Calculations on BaCo2SbAs (I4mm) with r2SCAN (remark: doubtful: the cells may be in different spin or electronic states, so their differences needn't come from the stated change) yield a volume of 21.2 Å³/atom.

Calculations on cubic TiS2 (under biaxial strain of -1.5% in the (110) plane) with PBEsol0 yield a volume of 18.4 Å³/atom. Measurements on unstrained TiS2 (C2/m) find a volume of 39.12 Å³/atom (diffraction).

Calculations on BAsO4 (F-43m) with PBEsol yield a volume of 15.6 Å³/atom. Measurements on BAsO4 (P3121) find a volume of 10.25 Å³/atom (diffraction).

Calculations on KInP2S6 (Imm2) with vdW-DF3-opt1 yield a volume of 23.6 Å³/atom.

With r2SCAN, we obtain for CdHg5Se2Te4 (Cm) (pressurized to 2 GPa) a volume of 32.0 Å³/atom.

Calculations on CaZnGa3 (I-4m2) with WC yield a volume of 18.9 Å³/atom.

Calculations on Pb2InO3F (P4/nmm) with HSE06 yield a volume of 16.2 Å³/atom.

Calculations on LaCuS2 (P3m1) with HSE06 yield a volume of 23.1 Å³/atom. When LaCuS2 (P21/c) is measured, the volume is 20.86 Å³/atom (diffraction).

Calculations on TaRuN2 (Pmma) with r2SCAN yield a volume of 10.2 Å³/atom.

Calculations on NaSr2AcTe2Se2 (P2/m) with MS-B86bl yield a volume of 34.6 Å³/atom.

Calculations on cubic ZrO with PET-OMat-S (machine-learned potential) yield a volume of 12.2 Å³/atom. When ZrO (Fm-3m) is measured, the volume is 12.33 Å³/atom (diffraction).

With GFN1-xTB (tight binding), we obtain for wurtzite AlAs (pressurized to 1 GPa) a volume of 21.4 Å³/atom. When AlAs (F-43m) at ambient pressure is measured, the volume is 22.67 Å³/atom (diffraction).

With r2SCAN+D3(BJ)-ATM, we obtain for RhPt3 (Pmmm) a volume of 14.8 Å³/atom.

Calculations on BaLa2O4 (Fd-3m) with HSE06 yield a volume of 20.5 Å³/atom.

With LAK, we obtain for ScZrN2 (P4/mmm) (-0.5% uniaxial strain along [110]) a volume of 12.0 Å³/atom.

With r2SCAN+D3(BJ), we obtain for Ga2TeS (P63mc) a volume of 25.9 Å³/atom.

With PBEsol, we obtain for Ca2AgInSe4 (I-42m) a volume of 30.7 Å³/atom.

With r2SCAN+rVV10+SOC, we obtain for CdPb2As2 (R-3m) a volume of 26.3 Å³/atom.

With PBEsol, we obtain for KF3 (R-3m) a volume of 14.7 Å³/atom.

With MACE-MPA-0+D3(BJ) (machine-learned potential), we obtain for KLaTi2O6 (Imm2) a volume of 11.9 Å³/atom.

With HSE06, we obtain for CdInGa4 (I-4m2) a volume of 21.3 Å³/atom.

With SOGGA, we obtain for AuCuGa4 (P4/mmm) a volume of 17.0 Å³/atom.

With PBEsol, we obtain for SrIn2I4 (C2/m) (pressurized to 4 GPa) a volume of 32.1 Å³/atom.

Calculations on Ti2VC3 (P-3m1) with mBEEF yield a volume of 9.6 Å³/atom.